Calculated properties

NaLaCd4P4 (P2/m), (100) surface, 7.0 Å film; PBE; computed E<sub>gap</sub>: 1.06 eV
WN (P63/mmc), (10-10) surface, 4.9 Å film; PBEsol; surface formation energy: 1.46 J/m²
NiAl3 (R-3m); PBEsol; lattice constant a: 2.816 angstrom; lattice constant c: 24.81 angstrom; ρ: 4.082 g cm⁻³; ⟨d<sub>NN</sub>⟩: 2.536 angstrom; closest atom–atom distance: 2.443 angstrom [lab value: NiAl3 (ε, Pnma): density 3.95 g/cm³]
GeSi2N4 (Pm); PBEsol; lattice constant a: 7.741 angstrom; b-axis lattice constant: 2.967 angstrom; lattice constant c: 7.770 angstrom
CdAsP (I2<sub>1</sub>2<sub>1</sub>2<sub>1</sub>); WC; average volume per atom: 23.1 Å³ per atom
alpha-PtO2 (P-3m1), sheet, 4 layers; rev-vdW-DF2; harmonic average of the effective mass of holes over crystal directions: 1.910 m_e
cesium potassium zinc selenide Cs<sub>3</sub>K<sub>9</sub>Zn<sub>2</sub>Se<sub>8</sub> (Cm); PBEsol (remark: doubtful: it includes the strain energy of another functional's geometry); energy of mixing ΔE<sub>mix</sub> (reference states: K<sub>6</sub>ZnSe<sub>4</sub> and Cs<sub>6</sub>ZnSe<sub>4</sub>, both in space group P63mc): 14.83 meV/atom
(010)-oriented Zn<sub>2</sub>SSe surface (Cm), 9.7 Å thick layer; HSE06@PBE; computed smallest direct gap: 3.194 eV
ScIn<sub>3</sub>Si<sub>4</sub>O<sub>14</sub> (C2); r2SCAN; computed E<sub>gap</sub>: 3.90 eV
CdSnO3, (0001) film, about 15 Å thick (on the ordered crystal's own axes), with Zn for the outermost Cd; WC; EA: 5.54 eV
cesium cadmium lead fluoride Cs<sub>3</sub>Cd<sub>2</sub>PbF<sub>9</sub> (P-3m1); PET-MAD-S 1.6+D3(BJ) (machine-learned potential); formation energy: -2.77 eV/atom
GaAlAsP (Cm); HSE06@PBE; computed E<sub>gap</sub>: 2.15 eV
indium gallium antimonide InGaSb<sub>2</sub>, (11-20)-oriented film, roughly 9 Å in thickness, outermost Sb sites occupied by As; PBEsol; computed E<sub>gap</sub>: 1.01 eV
magnesium manganese aluminum arsenide MgMn<sub>6</sub>Al<sub>3</sub>As<sub>3</sub> (P-6m2); LDA (remark: doubtful: it includes the strain energy of another functional's geometry); formation energy: -0.10 eV/atom
W<sub>3</sub>MoGe<sub>3</sub>Si<sub>5</sub> (Cm); PET-MAD-S 1.6 (machine-learned potential); isotropic shear modulus μ (Hill approximation): 156.0 GPa; Hill-averaged Young's modulus: 366.9 GPa; ν<sub>VRH</sub>: 0.176
lead cadmium telluride PbCdTe<sub>2</sub> (R-3m); PBE (remark: doubtful); average DOS within approximately ±0.2 eV of the Fermi level: 0.090 states/eV per atom
copper cadmium tin oxide Cu<sub>2</sub>CdSnO<sub>4</sub> (P312), Vac<sub>O</sub><sup>×</sup> defect (3-fold site), 24 atoms per supercell, pure elements as reference; PBE (remark: doubtful: it includes the strain energy of another functional's geometry); formation energy E<sub>f</sub>: 2.97 eV
Cs<sub>2</sub>ClI (R-3m), Vac<sub>Cs</sub><sup>×</sup> defect, supercell of 28 atoms; PBEsol0; computed widest DOS gap near the Fermi level E<sub>F</sub>: 4.940 eV; computed HOMO-LUMO energy gap ΔE<sub>HL</sub>: 0.962 eV; cell spin magnetic moment: 1 Bohr magnetons; maximum site-projected spin moment: 0.119 Bohr magnetons
Ti-Mo-Fe compound TiMoFe<sub>2</sub> (P4/mmm), (110) facet, 4.2 Å thick layer; LDA; average DOS within approximately ±0.2 eV of the Fermi level: 0.938 states/eV per atom; maximum site-projected spin moment: 0.000 Bohr magnetons
titanium oxide TiO<sub>2</sub> (Pnma), (001) facet, 4.5 Å thick layer; MACE-MPA-0+D3(BJ) (machine-learned potential) (remark: doubtful); surface formation energy: 0.97 J/m² [lab value: TiO2 (rutile, P42/mnm): mean surface energy 2.2 J/m² (anhydrous surface)]
NiO (Fm-3m); PBE (remark: not the ground state; doubtful); magnetic moment per atom: 0.74 Bohr magnetons per atom
Sb<sub>2</sub>S<sub>3</sub>, free-standing 2D crystal; HSE03; computed E<sub>gap</sub>: 1.81 eV
Ti2S3Se (P3m1); LDA (remark: doubtful: the average over energy may be far from the value at the Fermi level itself, and can even change the other way); average DOS within approximately ±0.4 eV of the Fermi level: 0.457 states/eV per atom
Pt-Zn-Ga-Al compound PtZnGa<sub>2</sub>Al<sub>2</sub> (R3m); SevenNet-l3i5 (machine-learned potential); formation energy: -0.43 eV/atom
W2Co3Mo3 (C2); PBEsol; average DOS within approximately ±0.4 eV of the Fermi level: 1.150 states/eV per atom
MgCd2ZnS2O2 (Amm2), (110) surface, 7.0 Å film; PBE; ionisation energy: 5.63 eV
BaSrTiZrO6 (F-43m), N substituting for O, 16.7% N; LAK; cell spin magnetic moment: 1 Bohr magnetons; maximum site-projected spin moment: 0.569 Bohr magnetons
titanium niobium carbide TiNbC<sub>2</sub> (R-3m); PBE; average DOS within approximately ±0.2 eV of the Fermi level: 0.314 states/eV per atom; average Fermi velocity: 6.173 10⁵ m/s
orthorhombic LaTaO<sub>4</sub>; PBEsol; lattice constant a: 3.944 angstrom; b-axis lattice constant: 14.68 angstrom; lattice constant c: 5.600 angstrom [lab value: a = 3.931, b = 14.793, c = 5.618 Å (diffraction, on the paper's own axes)]
(100)-oriented Li<sub>2</sub>GeO<sub>3</sub> surface (Cmc2<sub>1</sub>), 9.7 Å thick layer; PBE; ionisation energy: 6.23 eV
In5P3As2 (R3m), (11-20) surface, 6.4 Å film; PBE; ⟨d<sub>NN</sub>⟩: 2.592 angstrom; extent of the slab's atomic coordinates along the surface normal: 4.925 angstrom; closest atom–atom distance: 2.540 angstrom
Au-Ga compound AuGa (Pnma); PBEsol; lattice constant a: 6.077 angstrom; b-axis lattice constant: 3.642 angstrom; lattice constant c: 6.341 angstrom; ρ: 12.62 g cm⁻³; ⟨d<sub>NN</sub>⟩: 2.613 angstrom; closest atom–atom distance: 2.613 angstrom [lab value: a = 6.267, b = 3.421, c = 6.397 Å (diffraction, on the paper's own axes)]